Simulation summary

r2SCAN gives intermetallic TaNbRhIr (I-4m2, #119) a 5d-projected electron count per Ta site in the occupied bands of 3.9, a Ta 5d-band center vs. E<sub>F</sub> (occupied states) of -2.71 eV, a 4d-projected electron count per Nb site in the occupied bands of 4.2, a Nb 4d-band center vs. E<sub>F</sub> (occupied states) of -2.69 eV, a 4d-projected electron count per Rh site in the occupied bands of 8.2 and a Rh 4d-band center vs. E<sub>F</sub> (occupied states) of -3.00 eV.
r2SCAN gives scandium platinum carbide (Sc<sub>3</sub>PtC<sub>4</sub>) (Immm, #71) an abs. cross section per particle volume (small sphere in water, 400–700 nm) of 13 μm²/μm³ and an abs. cross section per particle volume (small sphere in water, 700–1350 nm) of 7.5 μm²/μm³.
r2SCAN gives Mg3NiRh2Sn3 (P-62m) an interband ε<sub>2</sub> at 3 eV of 13 and an interband ε<sub>2</sub> at 5 eV of 7.4.
r2SCAN+U gives CeWO<sub>4</sub>Br (Pc, #7) a mean atomic volume of 16.5 A^3/atom. When it is measured, the volume is 16.59 Å³/atom (296 K, diffraction).
r2SCAN predicts that intermetallic Ca<sub>2</sub>Au<sub>9</sub>Ga<sub>3</sub> (C222, #21) has a plasma energy ħω_p of 4.05 eV, an rms band velocity at the Fermi level of 6.45 ×10⁵ m/s, a ρλ of 21.2 ×10⁻¹⁶ Ω m², an ω<sub>p</sub>,min of 4.00 eV, a plasma frequency along the direction where it is highest of 4.10 eV and a ρ<sub>0λ</sub> along the best axis of 19.9 ×10⁻¹⁶ Ω m².
r2SCAN gives Ca<sub>2</sub>Mn<sub>2</sub>Ge<sub>2</sub>N (C2/m, #12) a largest local spin moment inside an integration sphere of 2.97 μB.
r2SCAN gives intermetallic MgPdPtGa (F-43m, #216) a 4p-projected electron count per Ga site in the occupied bands of 2.6 and a Ga 4p-band center vs. E<sub>F</sub> (occupied states) of -4.05 eV.
r2SCAN predicts that LaRuAl4Ge2 (P4/mmm) has a rigidity modulus of 54.8 GPa, an elastic modulus (E) of 139 GPa, a Poisson ratio of 0.26, a density ρ of 5.44 g/cm^3, a bulk modulus (K) of 97.9 GPa and an elastic anisotropy (universal index) of 0.02.
r2SCAN gives the 99Ru Mössbauer spectrum of intermetallic NbVWRu (F-43m, #216) a chemical isomer shift of Ru relative to ruthenium metal of 0.07 mm/s and an eQV_zz(Ru) of 0.00 mm/s.
r2SCAN predicts that YTiS3 (Pnma) has a 4d-projected electron count per Y site in the occupied bands of 1.8, a 3d-projected electron count per Ti site in the occupied bands of 2.7, a Ti 3d-band center vs. E<sub>F</sub> (occupied states) of -3.03 eV, a 3p-projected electron count per S site in the occupied bands of 4.7 and a S 3p-band center vs. E<sub>F</sub> (occupied states) of -3.85 eV.
r2SCAN predicts that intermetallic Hf<sub>3</sub>VMn<sub>8</sub> (Cm, #8) has a V atomic magnetic moment μ(V) of -2.14 μB.
r2SCAN predicts that intermetallic Ca<sub>4</sub>RhAu<sub>2</sub> (R-3m, #166) (remark: metallic, and in good metals electrons carry most of the heat) has a Pugh ratio (K/G) of 2.17, a longitudinal speed of sound of 3.52 km s⁻¹, a sound velocity v<sub>T</sub> (shear mode) of 1.88 km s⁻¹, a mean sound velocity v<sub>m</sub> of 2.10 km s⁻¹, a T<sub>Debye</sub> of 213 K and a minimum lattice contribution to the thermal conductivity of 0.47 W m-1 K-1.
HSE06 gives AsSe<sub>2</sub> (C2, #5) a calculated electronic band gap of 1.77 eV.
r2SCAN predicts that intermetallic SrCd<sub>2</sub> (Imma, #74) has a density of states at the Fermi energy of 0.59 per eV per atom.
r2SCAN+rVV10 predicts that calcium aluminum bromide (CaAl<sub>2</sub>Br<sub>8</sub>) (C2/m, #12) has an electron eff. mass (17° off the (100) normal) of 0.39 m_0, an electron effective mass m<sub>e</sub>* at 17° from c of 0.49 m_0 and a m<sub>e</sub>* along b of 0.57 m_0.
r2SCAN gives intermetallic Sc<sub>2</sub>AuGa (P4/mmm, #123) a density of states at the Fermi energy of 0.51 per eV per atom.